Computed values

At the r²SCAN level, C16O48TaTi7 (space group P-1) shows an average volume per atom of 11.9 A^3/atom.
At the r²SCAN+U level, Lu2Mo4O15 (space group P21/c) shows an average volume per atom of 15.4 A^3/atom.
According to HSE06+D3, AlB31N32 (space group Imm2) has an average volume per atom of 8.9 A^3/atom.
According to PBE0, CdF48Sn7Ti8 (space group Fm-3m) has an average volume per atom of 19.2 A^3/atom.
According to GGA-PBEsol, LuRh3B (space group Pm-3m) has an average volume per atom of 14.0 A^3/atom. As measured, it has a volume of 14.16 Å³/atom (diffraction).
At the r²SCAN level, Au4MgZr (space group C2/m) shows an average volume per atom of 18.2 A^3/atom.
At the r²SCAN+rVV10 level, BiSb3Te3 (space group R-3m) shows an average volume per atom of 32.9 A^3/atom.
At the r²SCAN level, Al3La2Pt4 (space group Cmce) shows an average volume per atom of 19.1 A^3/atom.